Al2Ga5P3Sb4 in R3m, at 4.5 GPa by DFT-HSE06 -> theoretical minimum direct band gap 0.257 eV
SnGeSiO6 in P312 by GW (G0W0@PBEsol) -> theoretical minimum direct band gap 4.603 eV
LaScS3 in Cmcm, on the lattice of LaYS3 by rev-vdW-DF2 -> theoretical band gap Eg 0.56 eV
BaH2CdO2Cl2 in P3m1 by mBEEF -> theoretical band gap Eg 3.58 eV
Sn2Pb3S3Se2 in R3m, at 2 GPa by DFT-HSE06 -> theoretical band gap Eg 0.23 eV
Mg4Rb2KCsAs4 in I4mm by DFT-HSE06 -> cell volume per atom 29.2 Å³/atom
yttrium orthoaluminate in P21/m by DFT (LDA) -> lowest Γ-point phonon frequency excluding acoustic modes (imaginary reported as negative) 91.64 1/cm
CaBiN in Pmmn by PET-OMAD-S (machine-learned potential) (remark: without LO-TO splitting) -> highest optical phonon frequency at Γ 530 1/cm
ZnMoNb2 in P4/mmm by DFT-PBEsol -> c33 244.0 GPa, c44 80.98 GPa, orientationally averaged unscreened plasma frequency 4.408 eV, free-carrier plasma energy in the ab plane 4.573 eV, c-axis unscreened plasma energy 4.059 eV, directionally averaged resistivity–mean free path product 13.97 10⁻¹⁶ Ω m²
Cd3S2Te in R3m by DFT-HSE06 -> theoretical band gap Eg 0.84 eV
Pt5V3 in Amm2 by DFT-PBEsol -> density of states N(E) averaged over approximately EF ± 0.2 eV 0.969 states/eV per atom
Ga6AsSb5 in Pmm2 by DFT-HSE06 -> theoretical minimum direct band gap 0.702 eV
AsNS2F6 in C2/m by optB88-vdW (remark: without LO-TO splitting) -> highest optical phonon frequency at Γ 1474 1/cm
Mg4PbTeS2Se2 in Cm by DFT-HSE06 (remark: doubtful: it includes the strain energy of another functional's geometry) -> excess enthalpy over a mechanical mixture of C2/m PbMg4S3Se2 and C2/m PbMg4Te3Se2 4.680 meV per atom
MoCd3N4 in Pmn21 by DFT-PBEsol -> heat of formation 0.04 eV atom⁻¹
Pt2SnSSe5 in P3m1 by MS0 -> theoretical minimum direct band gap 1.065 eV
AlNbO4 in Cmmm by DFT-PBEsol -> incompressibility 222 GPa
CuMoHf2 in P4/mmm by PBEsol+DMFT -> highest long-lived on-site d-electron moment in the paramagnetic (PM) phase 0.126 Bohr magnetons, largest instantaneous d-shell magnetic moment 1.706 Bohr magnetons, quasiparticle mass enhancement factor m*/mb 1.042
Zn3CdMg2S6 in P3m1 by MACE-MPA-0+D3(BJ) (machine-learned potential) (remark: without LO-TO splitting) -> highest optical phonon frequency at Γ 382 1/cm
InCd2AgS4 in I-42m, at 1.5 GPa by PBE0 -> theoretical minimum direct band gap 2.468 eV
Zn3HgBeS3Te2 in Cm by DFT-PBEsol -> cell volume per atom 22.3 Å³/atom
Li2ZrO3 in Cmmm by MVS -> theoretical minimum direct band gap 4.875 eV [experiment: Li2ZrO3 (C2/c): smallest direct gap = 5.5 eV (powder, UV-vis diffuse reflectance)]
CuAg3Si2Se6 in P1, at 1 GPa by DFT (LDA) -> theoretical band gap Eg 0.41 eV
Zn2GeSiN4 in I-4, -2% biaxial strain in the (001) plane by DFT-r2SCAN -> εzz (z normal to the (001) plane) 2.228 %
CuLaO2 in P63/mmc, -0.5% biaxial strain in the (0001) plane by DFT-HSE06 -> theoretical minimum direct band gap 4.009 eV
Cd3Se2Te in P3m1 by DFT-r2SCAN -> theoretical band gap Eg 0.58 eV
InMn in Pm-3m by DFT-HSE06 (remark: not the ground state) -> cell volume per atom 20.8 Å³/atom
Sr5Sb2OTe in P4/mmm by DFT-PBEsol -> heat of formation -1.62 eV atom⁻¹
magnesium hexafluorostannate in Fm-3m by DFT-PBEsol -> heat of formation -2.90 eV atom⁻¹
Rh3Ta2Y in P4/mmm by PET-OMat-S (machine-learned potential) -> c11 105.1 GPa, c12 154.4 GPa, c13 115.8 GPa, c33 189.8 GPa, c44 32.54 GPa
CuNb2Hf2 in I4/mmm by HISS -> density of states N(E) averaged over approximately EF ± 0.2 eV 0.709 states/eV per atom
PbBaSe2 in R-3m by DFT-PBEsol -> cell volume per atom 31.8 Å³/atom